First-principles data

| compound | symmetry | system | method | cell volume per atom [A^3/atom] | measured |
|---|---|---|---|---|---|
| ScYO3 | No. 148 | - | PET-MAD-S 1.6 (machine-learned potential) | 13.0 | - |
| Li2CdSiTe4 | No. 121 | - | DFT-r2SCAN | 30.6 | - |
| MgAg2GeSe4 | I-4 | +1.6% uniaxial strain along [100] | PET-MAD-S 1.6 (machine-learned potential) | 25.9 | - |
| MgInBr3 | No. 221 | - | DFT-r2SCAN | 29.5 | MgInBr3 (Pnma): volume 28.69 Å³/atom (diffraction) |